Benchmark for Co(SCN)2 (C2/m)

Density: expt.: 1.955 g/cm³ | calculated: rev-vdW-DF2 2.818 g/cm³; r²SCAN 2.44 g/cm³; r2SCAN+U 2.39 g/cm³; rVV10 2.716 g/cm³; r2SCAN+U+rVV10 2.52 g/cm³; r2SCAN+rVV10 2.77 g/cm³
Band gap: expt.: 3.2 eV (powder, diffuse reflectance) | calculated: PBEsol+DMFT 2.25 eV; r2SCAN+U 2.14 eV; HSE 2.77 eV; optB88-vdW+U 1.21 eV; DFT-LDA 0.00 eV; r²SCAN 0.79 eV; r2SCAN+rVV10+SOC 0.79 eV; HISS 3.63 eV; GGA-PBE 0.00 eV; SCAN+rVV10 1.05 eV; rVV10 0.00 eV; r2SCAN+U+rVV10 2.08 eV; GW (G0W0@r2SCAN) 1.06 eV; rev-vdW-DF2 0.00 eV
Volume: expt.: 16.72 Å³/atom (300 K, diffraction); 16.55 Å³/atom (2 K, diffraction) | calculated: r2SCAN+rVV10 14.97 Å³/atom; r2SCAN+U+rVV10 16.48 Å³/atom; DFT-LDA 13.8 Å³/atom; SCAN+rVV10 16.05 Å³/atom; rev-vdW-DF2 14.74 Å³/atom; optB88-vdW+U 16.23 Å³/atom; r²SCAN 17.04 Å³/atom; rVV10 15.29 Å³/atom; r2SCAN+U 17.4 Å³/atom